Simulation summary

Task: estimate the rVV10 result for rhombohedral zirconium(IV) sulfide (R-3m) (remark: doubtful).
Answer: lattice thermal conductivity in the c direction at 300 K 2.407 W/m·K
In the lab, ZrS2 (P-3m1) shows a thermal conductivity of 2.22 W/(m K).

Q: What does r2SCAN meta-GGA give for rhombohedral Ga2Al5As5Sb2 (R3m) (remark: doubtful)?
A: The lattice thermal conductivity in the c direction at 300 K is 16.09 W/m·K.

Task: estimate the r2SCAN meta-GGA result for hexagonal CdZnSe2 (P6_3mc) (remark: doubtful).
Answer: lattice thermal conductivity in the c direction at 300 K 4.819 W/m·K

Task: estimate the DFT (PBEsol) result for MgHg2Te3 (P3m1) (remark: doubtful).
Answer: lattice thermal conductivity in the c direction at 300 K 1.314 W/m·K

Task: estimate the DFT (PBEsol) result for rhombohedral Cd2Hg3Se5 (R3m) (remark: doubtful: two programs disagree under PBEsol).
Answer: lattice thermal conductivity in the c direction at 300 K 1.024 W/m·K

Task: estimate the r2SCAN meta-GGA result for trigonal MgCd3S4 (P3m1) (remark: doubtful).
Answer: lattice thermal conductivity in the c direction at 300 K 7.622 W/m·K

Task: estimate the DFT (PBEsol) result for rhombohedral MgBe2Zn2Se5 (R3m) (remark: doubtful).
Answer: lattice thermal conductivity in the c direction at 300 K 6.016 W/m·K

Q: What does rev-vdW-DF2 give for 2H-tin(IV) sulfide (remark: doubtful: two programs disagree under rev-vdW-DF2)?
A: The lattice thermal conductivity in the c direction at 300 K is 2.150 W/m·K.
Experimentally, SnS2 (P-3m1) has a thermal conductivity of 3.45 W/(m K) (nanostructure, 16 nm, in the basal plane, 295 K, microfabricated thermoelectric measurement platform).

Task: estimate the DFT (PBEsol) result for trigonal Ge5Si (P-3m1) (remark: doubtful).
Answer: lattice thermal conductivity in the c direction at 300 K 24.27 W/m·K

Task: estimate the rev-vdW-DF2 result for monoclinic AlBN2 (Pm) (under 10 GPa) (remark: doubtful: two programs disagree under rev-vdW-DF2).
Answer: lattice thermal conductivity in the c direction at 300 K 129.1 W/m·K

Task: estimate the DFT (PBEsol) result for MgZnS2 (R3m) (remark: doubtful).
Answer: lattice thermal conductivity in the c direction at 300 K 12.83 W/m·K

Task: estimate the DFT (PBEsol) result for Zn5Se2Te3 (R3m) (remark: doubtful).
Answer: lattice thermal conductivity in the c direction at 300 K 7.791 W/m·K, mean clamped-ion dielectric constant 8.689 and static refractive index n(0) averaged over directions 2.948

Q: What does r²SCAN+rVV10 give for 2H-tungsten telluride (P6_3/mmc) (remark: doubtful: two programs disagree under rVV10)?
A: The lattice thermal conductivity in the c direction at 300 K is 2.548 W/m·K.

Task: estimate the r2SCAN meta-GGA result for wurtzite gallium(III) nitride (P6_3mc) (remark: doubtful: two programs disagree under PBEsol).
Answer: lattice thermal conductivity in the c direction at 300 K 235.3 W/m·K
Measurements on it find a thermal conductivity of 200 W/(m K) (along c).

Task: estimate the rVV10 result for 3R-molybdenum(IV) telluride (remark: doubtful).
Answer: lattice thermal conductivity in the c direction at 300 K 2.366 W/m·K
Measurements on MoTe2 (P63/mmc) find a thermal conductivity of 2.5 W/(m K) (single crystal, along c, 300 K, TDTR).

Q: What does r2SCAN meta-GGA give for tetragonal PbTiO3 (P4mm) (+2% biaxial strain in the (110) plane) (remark: doubtful: two programs disagree under PBEsol)?
A: The lattice thermal conductivity in the c direction at 300 K is 3.333 W/m·K.
Experimentally, unstrained PbTiO3 (P4mm) has a thermal conductivity of 2 W/(m K) (single crystal).

Q: What does r2SCAN meta-GGA give for trigonal GaAlAs2 (P3m1) (remark: doubtful: two programs disagree under PBEsol)?
A: The lattice thermal conductivity in the c direction at 300 K is 37.12 W/m·K.
In experiments on Al0.5Ga0.5As (alloy, F-43m), the thermal conductivity is 11 W/(m K) (alloy).

Task: estimate the rev-vdW-DF2 result for hexagonal palladium(IV) oxide (P6_3mc) (+1.5% isotropic strain within the (0001) plane) (remark: doubtful: two programs disagree under rev-vdW-DF2).
Answer: lattice thermal conductivity in the c direction at 300 K 3.623 W/m·K

Task: estimate the DFT (PBEsol) result for rhombohedral BeZnSeTe (R3m) (remark: doubtful).
Answer: lattice thermal conductivity in the c direction at 300 K 17.67 W/m·K

Q: What does DFT (PBEsol) give for tetragonal GaAl2N3 (I4/mmm) (under 5 GPa) (remark: doubtful)?
A: The lattice thermal conductivity in the c direction at 300 K is 24.33 W/m·K.

Q: What does r²SCAN+D3(BJ) give for 3R-tungsten disulphide (sheared by +4.5% between the [1-100] and [11-20] axes) (remark: doubtful: two programs disagree under rev-vdW-DF2)?
A: The lattice thermal conductivity in the c direction at 300 K is 3.288 W/m·K.
As measured, unstrained WS2 (P63/mmc) has a thermal conductivity of 2.9 W/(m K) (along c, 295 K, frequency-domain thermoreflectance).

Q: What does r²SCAN+D3(BJ) give for trigonal MgAl2SnO6 (P-3m1) (remark: doubtful)?
A: The lattice thermal conductivity in the c direction at 300 K is 2.854 W/m·K.

Task: estimate the DFT (PBEsol) result for tetragonal SrCaO2 (P4/mmm) (remark: doubtful: two programs disagree under PBEsol).
Answer: lattice thermal conductivity in the c direction at 300 K 5.951 W/m·K

Q: What does r2SCAN meta-GGA give for rhombohedral Cd3Zn2S5 (R3m) (remark: doubtful)?
A: The lattice thermal conductivity in the c direction at 300 K is 5.124 W/m·K.

Task: estimate the r2SCAN meta-GGA result for rhombohedral Ga7P2As3Sb2 (R3m) (remark: doubtful).
Answer: lattice thermal conductivity in the c direction at 300 K 13.13 W/m·K

Q: What does DFT (PBEsol) give for rhombohedral MgCdO2 (R3m) (+2.4% isotropic strain within the (0001) plane) (remark: doubtful: two programs disagree under PBEsol)?
A: The lattice thermal conductivity in the c direction at 300 K is 13.71 W/m·K.

Q: What does r²SCAN+D3(BJ) give for 1T-HfS2 (P-3m1) (+3% shear strain between [1-100] and [11-20]) (remark: doubtful)?
A: The lattice thermal conductivity in the c direction at 300 K is 2.899 W/m·K.

Q: What does DFT (PBEsol) give for hexagonal InGa2P3 (P6_3mc) (remark: doubtful)?
A: The lattice thermal conductivity in the c direction at 300 K is 29.72 W/m·K.

Task: estimate the DFT (PBEsol) result for tetragonal HgZnTe2 (I-42d) (remark: doubtful).
Answer: lattice thermal conductivity in the c direction at 300 K 2.073 W/m·K

Task: estimate the rev-vdW-DF2 result for r-boron nitride (R3m) (under 3 GPa) (remark: doubtful).
Answer: lattice thermal conductivity in the c direction at 300 K 20.54 W/m·K
As measured, BN (hexagonal (α-BN), P63/mmc) at ambient pressure has a thermal conductivity of 2.9 W/(m K) (along c).

Task: estimate the DFT (PBEsol) result for hexagonal LiBeP (P6_3/mmc) (remark: doubtful).
Answer: lattice thermal conductivity in the c direction at 300 K 2.040 W/m·K